Calculated properties

triclinic ErBO3 (P-1); r2SCAN+rVV10; average volume per atom: 9.8 Å^3/atom; vs expt.: ErBO3 (C2/c): volume = 10.79 Å³/atom (293 K, diffraction)
rhombohedral Cu3Fe4AuO8 (R-3m); r2SCAN+U; average volume per atom: 11.7 Å^3/atom
Sc4Mo3 (R-3); r2SCAN; average volume per atom: 19.6 Å^3/atom
monoclinic WOF6 (Cm); r2SCAN+U+rVV10; average volume per atom: 14.3 Å^3/atom